Calculated properties

Calculations on K2H5B (Imm2) with DFT (r2SCAN) yield a volume of 14 Å³ per atom.
Calculations on gadolinium platinum fluoride (GdPtF7) (P21/c) with DFT (r2SCAN) yield a volume of 14 Å³ per atom.
Calculations on ScZnAlGe2 (P3m1) with DFT (r2SCAN) yield a volume of 19 Å³ per atom.
Calculations on potassium sodium vanadium oxide (KNaV2O6) (C2/c) with DFT (r2SCAN) yield a volume of 15 Å³ per atom. Experiment gives it a volume of 15.07 Å³/atom (296 K, diffraction).
Calculations on the Sc-Hf-Zn compound ScHf2Zn2 (Cmcm) with DFT (r2SCAN) yield a volume of 19 Å³ per atom.
With r²SCAN+U+rVV10, we obtain for rubidium copper cobalt bromide (RbCuCo2Br8) (P-3) a volume of 28 Å³ per atom.
With r²SCAN+rVV10, we obtain for K4TlPu3Se8 (R-3m) a volume of 30 Å³ per atom.
Calculations on the Mg-Zn-Sn compound Mg5ZnSn (P4/mmm) with DFT (r2SCAN) yield a volume of 22 Å³ per atom.